When unstrained Ca2FeO3Cl (P4/nmm) is measured, the volume is 14.44 Å³/atom (diffraction). According to PBEsol, Ca2FeO3Cl in P4/nmm (-1% biaxial strain in the (001) plane) has a cell volume per atom of 13.8 Å^3/atom.
At the MS2 level, Pb3ZnSeTe3 in P3m1, no. 156 shows a cell volume per atom of 37.9 Å^3/atom.
According to HSE06, NbV2Ge2Si4 in Fmm2, no. 42 has a cell volume per atom of 13.8 Å^3/atom.
At the LDA level, BaPt3Cu2 in P6/mmm (-1.2% uniaxial strain along [0001]) shows a cell volume per atom of 17.1 Å^3/atom.
At the EAM (force field) level, Co4Pd5PtNi2 in P1, no. 1 (P1 configuration, 40% heteroatomic pairs) shows a cell volume per atom of 13.1 Å^3/atom.
At the r²SCAN level, Si3GeC4 in Cm, no. 8 (Cm configuration, 33% heteroatomic pairs) shows a cell volume per atom of 10.7 Å^3/atom.
Experiment gives Sr2RuO4 (I4/mmm) at ambient pressure a volume of 13.60 Å³/atom (diffraction). According to AM05, layered perovskite Sr2RuO4 in I4/mmm (at 5 GPa) has a cell volume per atom of 13.1 Å^3/atom.
At the HSE06 level, Hf3B4 in Immm, no. 71 (at 15 gigapascals) shows a cell volume per atom of 10.9 Å^3/atom.